First-principles data

compound, symmetry, case, theory, remark, result, measured
Y5Pd2In4, Pbam, "neutral In monovacancy, Wyck. 4h, x/a = 0.21, y/b = 0.57, z/c = 0.5, In-rich chemical potentials", r²SCAN, ends as Pd on In's site beside a vacancy of Pd, formation energy without structural relaxation 2.30 eV; ΔM_net 0.0 Bohr magnetons, -
BaSi7N10, Pc, "Ba vacancy, in the growth that favours it most", r²SCAN with HSE06 band edges, further charges may be stable, formation energy with the Fermi level at midgap 2.81 eV, -
Ba6Sc2Al4O15, P2/c, "F on O's site, site 4g at 0.32 0.18 0.69, in the growth that favours it most", r²SCAN with HSE06 band edges, further charges may be stable, "defect formation energy ΔHD,q (q = +1, EF = EV) -3.52 eV", -
SrHgGeSe4, Ama2, "(110) surface, ending in 2 Se over 2 Se and Hg, from the bulk band edges", HSE06, -, ionization potential 5.9 eV, -
PbOsO3, Fd-3m, isolated Co impurity, r²SCAN, it replaces Os, enthalpy of dissolution per solute atom at saturation -0.08 eV; relaxation volume ΔV_rel -5.1 Å³ per solute atom, -
CeIr2Si, I4_1/amd, "(101) surface plane, Ce-terminated, with Ir, Si, Ir and Ce beneath", r²SCAN, -, scalar surface stress ½ Tr f (positive if tensile) 1.5 N/m, -
Cs2ZrF6, P-3m1, Sr on Cs's site, HSE06, further charges may be stable, transition level ε(+/0) measured from the VBM 8.27 eV; transition level ε(+/0) measured down from the CBM 0.95 eV; transition level ε(0/-) measured from the VBM 8.79 eV; transition level ε(0/-) measured down from the CBM 0.43 eV, -
m-HfO2, -, pair made of an O monovacancy and a Sr-on-Hf substitution, r²SCAN, the host may rearrange around Sr_Hf–v_O(+2); a lower state of Sr_Hf–v_O(+2) may be missing, transition level ε(2+/0) measured from the VBM -0.03 eV, -
Y2Ti3Si4, P21/c, "(100) surface, ending in Si over Y", r²SCAN, -, outward displacement of the outermost Si atoms relative to the slab centre -0.13 Å, -
RbYO2, R-3m, "(0001) surface plane, terminated by a half-occupied layer of Rb, with O beneath, from the bulk band edges", r²SCAN, "The ionisation energy lies outside the usual range, so it may be wrong", electron affinity χ -2.6 eV, -
SrO2, Pnma, "(100) surface plane, SrO2-terminated, with SrO2 beneath", r²SCAN, -, scalar surface stress ½ Tr f (positive if tensile) 0.4 N/m, -
Y4C3, I-43d, "(110) surface plane, terminated by a half-occupied layer of C, with C and Y beneath, from the bulk band edges", HSE06, -, electron affinity χ 2.4 eV, -
Sr2ZnGe2O7, P-42_1m, "neutral Ge monovacancy, germanium-rich environment", r²SCAN, -, E_f 8.9 eV, -
Sc3Te, Cmcm, "(021) surface, ending in Sc over ScTe", r²SCAN, -, surface energy γ 1.1 J m⁻², -
LiTiF5, C2/c, "Pm-on-Li substitution, Δμ at the growth limit of lowest defect ΔHf", r²SCAN with HSE06 band edges, further charges may be stable, "defect formation energy ΔHD,q (q = +2, EF = EV) -8.99 eV; defect formation energy ΔHD,q (q = +1, EF = EV) -3.88 eV", -
InMoO4, P-3m1, "(01-12) surface, ending in 2 O over O, from the bulk band edges", r²SCAN+U, -, ionization potential 6.9 eV, -
Ca3BN3, P4/mmm, "(100) surface, ending in half a plane of Ca2N over CaBN2, from the bulk band edges", r²SCAN, "The ionisation energy lies outside the usual range, so it may be wrong", electron affinity χ 0.8 eV, -
zinc-blende ZnO, -, -, r²SCAN, -, cell volume per atom 12 Å3/atom, ZnO (P63mc): volume 11.80 Å³/atom (diffraction)
Ca3Ga2N4, C2/c, interstitial Ga, r²SCAN with HSE06 band edges, -, transition level ε(2-/3-) measured from the VBM 2.49 eV; transition level ε(2-/3-) measured down from the CBM 0.69 eV, -
CaY2S4, Pnma, Li-on-Ca substitution, DD-RSH-CAM, -, transition level ε(+/-) measured from the VBM 0.66 eV; transition level ε(+/-) measured down from the CBM 2.32 eV, -
beta-PtO2, Pnnm, Ni on Pt's site, r²SCAN with HSE06 band edges, further charges may be stable, zero-phonon line for electron capture in charge state 0 1.03 eV; relaxation energy for electron capture in charge state 0 0.07 eV; photoluminescence peak energy for radiative recombination of a conduction-band electron with the defect in charge state 0 0.96 eV; PL band width W(300 K) for electron capture by the 0 state 0.15 eV, -
SrCu2O2, I4_1/amd, "(101) surface plane, terminated by a half-occupied layer of Cu, with SrO beneath", r²SCAN, -, ESS − EV (filled surface states) 0.22 eV; offset of the empty surface band minimum below the bulk CBM 0.68 eV; scalar surface stress ½ Tr f (positive if tensile) 0.7 N/m, -
ZB GaAs, -, pair made of a Si-on-Ga substitution and a N-on-As substitution, HSE06, shallow levels aren't counted, highest thermodynamically stable charge state 1 e; lower limit of the stable charge-state range -1 e, -
CaSnO3, Pnma, "neutral Sn vacancy, Sn-rich", r²SCAN, -, E_f 10.7 eV, -
Zn2Sn2Sb3P, C2, "(100) surface plane, terminated by a half-occupied layer of Sb, with ZnSn beneath, from the bulk band edges", r²SCAN+rVV10, -, electron affinity χ 4.4 eV, -
Y4Cu7O16, P-1, "neutral Y vacancy, site 2i at 0.15 0.82 0.21, Y-rich", r²SCAN, -, E_f 12.2 eV, -
Hf3BN2, Immm, "(011) surface, ending in N over Hf and N and, on the other side, ending in Hf over B", r²SCAN, -, average surface energy of the two slab faces 2.62 J m⁻²; tensile surface stress averaged over both faces and all in-plane directions 0.9 N/m, -
BaCr(PO4)2, C2/m, "(001) surface plane, terminated by a half-occupied layer of Ba, with O beneath", r²SCAN, -, outward displacement of the outermost Ba atoms relative to the slab centre -0.37 Å, -
orthorhombic Y2W3O12, Pbcn, interstitial H, DD-RSH-CAM, -, transition level ε(+/0) measured from the VBM 5.97 eV; transition level ε(+/0) measured down from the CBM 2.98 eV; transition level ε(0/-) measured from the VBM 7.00 eV; transition level ε(0/-) measured down from the CBM 1.95 eV, -
NaPrO2, I4_1/amd, Na monovacancy, r²SCAN with HSE06 band edges, further charges may be stable, number of unpaired electrons (q = 0) 1; number of unpaired electrons (q = -1) 0.00, -
In3BiTe, P2_1/m, "(001) surface plane, In-terminated, with Te beneath", r²SCAN+rVV10, -, WF 4.2 eV, -
Zr6FeZn2, P-62m, "(10-10) surface plane, Zr-terminated, with Zn beneath", r²SCAN, -, outward displacement of the outermost Zr atoms relative to the slab centre -0.17 Å, -